Q: What does PBE+D3(BJ) give for HfZrVS6 (space group P3m1)?
A: The volume is 19.9 Å³ per atom.

Task: estimate the PET-MAD-S 1.6 (machine-learned potential) result for PbMgCdSn2S5 (space group Amm2).
Answer: volume 23.2 Å³ per atom

Task: estimate the PET-MAD-S 1.6 (machine-learned potential) result for TiMoN (space group I41md) (-2.4% uniaxial strain along [100]).
Answer: volume 12.0 Å³ per atom

Task: estimate the PBEsol result for ordered Sn0.5Si0.5O2 (space group Cmmm) (-2% biaxial strain in the (001) plane).
Answer: volume 9.7 Å³ per atom

Q: What does PET-OMat-S (machine-learned potential) give for the lead tin sulfide PbSn4S5 (space group I4/mmm)?
A: The volume is 25.4 Å³ per atom.

Q: What does MACE-MPA-0 (machine-learned potential) give for ordered Hf0.5Zr0.5O2 (space group Pc)?
A: The volume is 12.0 Å³ per atom.

Q: What does PBE give for Co5Ag6Cu intermetallic (space group P3m1) (-3.6% biaxial strain in the (10-10) plane)?
A: The volume is 14.1 Å³ per atom.

Task: estimate the PBEsol result for TaMoCo3Ni3 intermetallic (space group Pm) (-1.5% biaxial strain in the (001) plane).
Answer: volume 11.3 Å³ per atom

Q: What does MACE-MPA-0+D3(BJ) (machine-learned potential) give for In3GaP3As (space group Pm)?
A: The volume is 25.1 Å³ per atom.

Task: estimate the rev-vdW-DF2 result for WGeSiO6 (space group P2) (+1.6% biaxial strain in the (010) plane).
Answer: volume 17.1 Å³ per atom

Q: What does SevenNet-0 (machine-learned potential) give for the potassium lanthanum ruthenium oxide KLaRuO4 (space group I4mm) (+1.5% biaxial strain in the (001) plane)?
A: The volume is 14.4 Å³ per atom.

Q: What does PBE give for the titanium aluminum carbide TiAl3C3 (space group P63/mmc) (+1% biaxial strain in the (0001) plane)?
A: The volume is 11.2 Å³ per atom.

Q: What does PBE+D3 give for As2Se3 (space group R-3m)?
A: The volume is 23.5 Å³ per atom.
Measurements on As2Se3 (P21/c) find a volume of 25.93 Å³/atom (diffraction).

Q: What does PET-OMAD-S (machine-learned potential) give for layered perovskite Sr2MoO4?
A: The volume is 13.7 Å³ per atom.

Task: estimate the PET-MAD-S 1.6+D3(BJ) (machine-learned potential) result for MgZn3O4 (space group P-43m).
Answer: volume 11.7 Å³ per atom

Task: estimate the SevenNet-0 (machine-learned potential) result for the bismuth vanadium nitride Bi3V3N8 (space group Pm) (remark: doubtful: it relaxed to a cell whose proportions differ from the given one's by over 8%).
Answer: volume 17.0 Å³ per atom